Simulation summary

1. ScGa2AlN4 [P3m1], neutral Ga vacancy (site 1 of 2), 32-atom cell: DFT-HSE06 (remark: doubtful) calculated widest gap near the Fermi level 1.538 eV, calculated gap between filled and empty levels 1.538 eV, net spin moment of the cell 3 μB
2. ScAlO$_{3}$ [R32, no. 155]: DFT-HSE06 calculated widest gap near the Fermi level 6.374 eV, calculated gap between filled and empty levels 6.374 eV
3. ordered Hf$_{0.25}$Zr$_{0.75}$O$_{2}$ [P$\bar{4}$m2, no. 115], point defect Nb$_{Zr}$ (site 2 of 2), 1 out of 12: vdW-DF-cx calculated widest gap near the Fermi level 3.398 eV, calculated gap between filled and empty levels 0.000 eV
4. SnMoS$_{4}$ [P$\bar{6}$m2, no. 187]: DFT-r2SCAN calculated widest gap near the Fermi level 0.211 eV, calculated gap between filled and empty levels 0.211 eV
5. HfSnO$_{4}$ [Pmn2$_{1}$, no. 31], neutral point defect V$_{O}$ (next to 3 Sn), supercell size: 24 atoms: DFT-PBE calculated widest gap near the Fermi level 0.990 eV, calculated gap between filled and empty levels 0.990 eV
6. Al$_{3}$SbAs$_{2}$ [P3m1, no. 156]: HSE03 calculated widest gap near the Fermi level 1.265 eV, calculated gap between filled and empty levels 1.265 eV
7. low kalsilite (KAlSiO$_{4}$), point defect In$_{Si}$, 1 out of 6: DFT-r2SCAN calculated widest gap near the Fermi level 4.589 eV, calculated gap between filled and empty levels 0.000 eV
8. InAlSeTe [P3m1], Cd substituting for In (next to 1 Al and 3 Te), 1 in 8: rev-vdW-DF2 (remark: doubtful: the moment doesn't fit the electron count, so bands are partly filled on this k-mesh) calculated widest gap near the Fermi level 0.248 eV, calculated gap between filled and empty levels 0.000 eV
9. WMoS$_{3}$Se [R3m, no. 160], point defect Sb$_{Se}$, -1.5% biaxial strain in the (0001) plane (indexed on the ordered cell), 1 in 4: DFT-HSE06 calculated widest gap near the Fermi level 0.981 eV, calculated gap between filled and empty levels 0.000 eV
10. PbI$_{2}$, point defect Bi$_{Pb}$ in a sheet, 1 out of 12: DFT-PBEsol calculated widest gap near the Fermi level 2.165 eV, calculated gap between filled and empty levels 0.000 eV
11. Al₂GaInO₆ [#146], Alᵢ⁰, 40 atoms per supercell: PBE+D3 calculated widest gap near the Fermi level 2.325 eV, calculated gap between filled and empty levels 0.000 eV
12. In2SeS [P-6m2], Si substituting for In (next to 1 In and 3 Se), under +0.8% of biaxial strain in the (0001) plane, 6.25% Si: DFT-HSE06 calculated widest gap near the Fermi level 0.918 eV, calculated gap between filled and empty levels 0.000 eV
13. Cd$_{6}$SSe$_{5}$ [Cm, no. 8]: DFT-PBE calculated widest gap near the Fermi level 0.558 eV, calculated gap between filled and empty levels 0.558 eV
14. CaMgCl$_{4}$ [C2/m, no. 12]: DFT (LDA) calculated widest gap near the Fermi level 4.822 eV, calculated gap between filled and empty levels 4.822 eV
15. calcite-type FeBO3 [R-3c], Mn substituting for Fe, 1 in 8: DFT-PBEsol calculated widest gap near the Fermi level 0.348 eV, calculated gap between filled and empty levels 0.000 eV
16. CdSnO$_{3}$ [C2/m, no. 12], point defect Zn$_{Cd}$, 1 out of 6: HSE06@PBE calculated widest gap near the Fermi level 2.305 eV, calculated gap between filled and empty levels 2.305 eV; vs lab value: undoped CdSnO3 (Pnma): optical gap 3.0 eV (at an unstated temperature)
17. Ga$_{3}$PO$_{7}$ [R3m, no. 160], neutral point defect V$_{O}$ (3-fold site), supercell size: 33 atoms: HSE06@PBE calculated widest gap near the Fermi level 4.036 eV, calculated gap between filled and empty levels 4.036 eV
18. ordered Ga$_{0.5}$Al$_{0.5}$N [P3m1, no. 156], point defect Ge$_{Al}$ (site 2 of 2), doped at 1 in 8, biaxially strained by +1.6% in the (0001) plane: DFT (LDA) calculated widest gap near the Fermi level 2.298 eV, calculated gap between filled and empty levels 0.000 eV
19. rhombohedral LiNbO$_{3}$ [R3c, no. 161], point defect W$_{Nb}$, 1 out of 8: SCAN calculated widest gap near the Fermi level 3.085 eV, calculated gap between filled and empty levels 0.000 eV; vs lab value: undoped LiNbO3 (R3c): band gap 4.19 eV (ultraviolet reflectivity)
20. zinc-blende InP [F-43m]: DFT-HSE06 calculated widest gap near the Fermi level 1.337 eV, calculated gap between filled and empty levels 1.337 eV; vs lab value: band gap 1.42 eV (zincblende, 0 K)
21. GeSb2SeTe3 [R3m]: DFT (LDA) calculated widest gap near the Fermi level 0.251 eV, calculated gap between filled and empty levels 0.251 eV
22. ordered ZnS$_{0.5}$Se$_{0.5}$ [P$\bar{4}$m2, no. 115], neutral point defect Zn$_{i}$, supercell size: 32 atoms: B3LYP calculated widest gap near the Fermi level 1.472 eV, calculated gap between filled and empty levels 0.883 eV
23. ordered Ga$_{0.875}$Al$_{0.125}$As [Pm, no. 6], point defect Ge$_{As}$ (site 1 of 6), 1 out of 16: DFT (LDA) calculated widest gap near the Fermi level 0.343 eV, calculated gap between filled and empty levels 0.000 eV
24. 6H-SiC, neutral point defect C$_{Si}$ (site 3 of 3), supercell size: 48 atoms: DFT-r2SCAN calculated widest gap near the Fermi level 2.296 eV, calculated gap between filled and empty levels 2.296 eV; vs lab value: undoped SiC (6H, P63mc): band gap 3.0 eV (indirect)
25. Ga3AlAs4 [Pm]: SCAN calculated widest gap near the Fermi level 0.687 eV, calculated gap between filled and empty levels 0.687 eV; vs lab value: Ga0.75Al0.25As (alloy, F-43m): band gap 1.81 eV (film, 300 K, direct, reflectivity)
26. NaYS$_{2}$ [R$\bar{3}$m, no. 166], neutral point defect V$_{Y}$, supercell size: 28 atoms: DFT-HSE06 calculated widest gap near the Fermi level 2.655 eV, calculated gap between filled and empty levels 0.000 eV, net spin moment of the cell 3 μB, largest spin moment on one atom 0.286 μB; vs lab value: NaYS2 (R-3m): band gap 4.01 eV (doped, band edge in photoluminescence excitation)
27. ZnTe [Imm2], under -3% of biaxial strain in the (110) plane: PBE0@PBE calculated widest gap near the Fermi level 2.648 eV, calculated gap between filled and empty levels 2.648 eV; vs lab value: unstrained ZnTe (zincblende, F-43m): band gap 2.28 eV (300 K)
28. beta-Ge3N4 [P63/m]: DFT-HSE06 calculated widest gap near the Fermi level 3.522 eV, calculated gap between filled and empty levels 3.522 eV
29. ScGe2NbO8 [I-4], neutral Nb-on-Ge antisite (site 2 of 2), 24-atom cell: optB88-vdW calculated widest gap near the Fermi level 2.950 eV, calculated gap between filled and empty levels 0.000 eV
30. GeTiO$_{4}$ [Cmmm, no. 65]: DFT-HSE06 calculated widest gap near the Fermi level 2.851 eV, calculated gap between filled and empty levels 2.851 eV
31. ordered Mo$_{0.25}$W$_{0.75}$S$_{2}$ [Imm2, no. 44], neutral point defect V$_{S}$ (site 3 of 4), supercell size: 24 atoms: HSE06@PBE calculated widest gap near the Fermi level 0.781 eV, calculated gap between filled and empty levels 0.781 eV; vs lab value: Mo0.25W0.75S2 (alloy, P63/mmc): band gap 2.27 eV (1 layer, 300 K, scanning tunnelling spectroscopy)
32. M'-YTaO4 [P2/c]: PBE+rVV10L calculated widest gap near the Fermi level 4.045 eV, calculated gap between filled and empty levels 4.045 eV; vs lab value: optical gap 5.1 eV (at an unstated temperature, from absorption and luminescence, on a powder)